Ru2NiCo (#166) | PBEsol (remark: doubtful) | max. atomic spin moment ms 1.000 Bohr magnetons
ZnSnPbBr6 (P312), at 8 GPa | PET-OMAD-S (machine-learned potential) | volume 26 Å^3/atom
AgInSTe (#24) | PET-MAD-S 1.6 (machine-learned potential) | ΔHf -0.5 eV per atom
Ca4GeN4 (#14), (010) biaxial strain, ε = +3% | HSE06 | calculated band-gap energy 2.3 eV
SnGeO4 (#150) | LDA | calculated minimum direct energy gap 2.252 eV
C49 TiSi2 (Cmcm), +1.5% shear strain between [100] and [010] | LDA | ⟨dNN⟩ 2.469 Å | minimum first-shell coordination distance d_min of Si 2.378 Å | longest Si bond length in the first coordination shell 3.088 Å
TlInSeTe (#46), (010) biaxial strain, ε = +1% | PBE | electron effective mass m* 0.45 m₀
MnP-type PdSi (#62), (001) biaxial strain, ε = +0.75% | PET-OMAD-S (machine-learned potential) | volume 15 Å^3/atom [observed: unstrained PdSi (Pnma): volume 14.65 Å³/atom (diffraction)]
ZrW3Si4 (#25) | LAK | electronic density of states near the Fermi level (within about 0.2 eV) 0.371 states/eV per atom
Fe5Co3Pt2 (P4/mmm), on the lattice of Fe5Co3Ni2 | r2SCAN | net spin moment 2.0 μ_B/atom
V6NiSi (#200) | PBE | crystal density 6.321 g/cm3 | ⟨dNN⟩ 2.406 Å | cell length a 4.689 Å | average Ni-site bond length (12 nearest neighbors) 2.619 Å
GeSc2Se2Te2 (I-4m2), +1% biaxial strain in the (001) plane | r2SCAN | εzz (z normal to the (001) plane) -0.299 %
sinoite (Si2N2O), (001) biaxial strain, ε = +2% | PBEsol | calculated minimum direct energy gap 4.660 eV
gamma-Li3VO4 | LDA (remark: doubtful) | harmonic mean of the directional hole effective masses 4.195 m₀
zinc-blende ZnTe, (110) biaxial strain, ε = +0.5% | PBEsol (remark: doubtful) | average high-frequency dielectric constant 9.094 [observed: unstrained ZnTe (zincblende, F-43m): electronic permittivity 7.3]
Co2Ni2Al3 (R-3m), +1.2% biaxial strain in the (0001) plane | PBEsol | cell length a 2.680 Å | c lattice constant 41.48 Å | crystal density 6.107 g/cm3 | ⟨dNN⟩ 2.454 Å | longest Co bond length in the first coordination shell 2.680 Å | εzz (z normal to the (0001) plane) -0.613 %